Calculated properties

Al₂In₂SnO₈ (space group C2/m, #12) / MS0 / electron band mass 0.31 mₑ
CaZnP (space group C2/m, #12) / HSE / min. Ca–1NN distance 2.871 Å / longest Ca bond length in the first coordination shell 3.248 Å
TaV₄CN₄ (space group P3m1, #156) / r²SCAN / volume per atom 9.1 Å3/atom
C49 HfSi₂, at 16 GPa / HSE12 / volume per atom 14.7 Å3/atom; vs expt.: HfSi2 (Cmcm) at ambient pressure: volume 16.23 Å³/atom (diffraction)